Calculated properties

| formula | space group | system | lab value | theory | theoretical bandgap [eV] |
|---|---|---|---|---|---|
| Bi$_{2}$Se$_{3}$ | Pnma | - | Bi2Se3 (tetradymite, R-3m): band gap 0.27 eV (298 K) | DFT-PBE | 0.9 |
| Zn$_{3}$CdS$_{4}$ | - | (11-20) film, approximately 8 Å thick, indexed in the ordered unit cell, with Se on the outermost S sites | - | HSE06@PBE | 3.2 |
| Co | - | (0001) film, about 14 Å thick, with iron in place of the outermost cobalt | - | DFT-r2SCAN | 0.0 |
| (001)-oriented orthorhombic Mo$_{2}$C surface | - | 10.4 Å thick film | bulk Mo2C (Pbcn): band gap 0 eV (a metal, no gap) | optB88-vdW | 0.0 |
| (111)-oriented Ba$_{2}$Si surface | Fm$\bar{3}$m | 9.3 Å thick film | - | DFT-r2SCAN | 0.4 |
| PbTe | - | sheet | - | DFT-r2SCAN | 1.4 |
| Mg2SnS3 | P-3m1 | - | - | DFT-r2SCAN | 1.3 |
| WSSe | C2/m | sheet, 2 monolayers | WSSe (P3m1): optical gap 1.9 eV (film, 1 layer, 0 K, photoluminescence) | HSE06@PBE | 1.8 |
| K$_{3}$CsSe$_{5}$S | P1 | - | - | optB88-vdW | 0.8 |
| Ni$_{3}$Cu | - | (111) film, about 8 Å thick, with silver in place of the outermost copper | - | DFT-r2SCAN | 0.0 |
| Ge2Si3 | C2/m | (001) surface, 10.6 Å film, hydrogen-capped | - | DFT-HSE06 | 1.9 |
| InSbSeTe$_{2}$ | R3m | sheet, 3 monolayers | - | rVV10+SOC | 0.0 |